Simulation summary

Compound & Space group & observed & Theory & Result \\
\hline
monoclinic KClO$_3$ & P2$_1$/m, monoclinic & - & HSE06 & ion-clamped dielectric constant 2.10; lowest Γ-point optical vibrational wavenumber 54 cm^-1; highest zone-centre phonon wavenumber with the longitudinal-optical (LO) correction 1091 cm^-1 \\
berlinite (AlPO$_4$) & P3$_1$21, trigonal & electronic permittivity = 2.35 (along c, optical value quoted from Weber's handbook) & r²SCAN & ion-clamped dielectric constant 2.32; lowest Γ-point optical vibrational wavenumber 50 cm^-1; highest zone-centre phonon wavenumber with the longitudinal-optical (LO) correction 1245 cm^-1 \\
RbGeICl$_2$ & Cm, monoclinic & - & r²SCAN & ion-clamped dielectric constant 5.08 \\
CdAlSiAs$_3$ & C222$_1$, orthorhombic & - & r²SCAN & ion-clamped dielectric constant 10.25 \\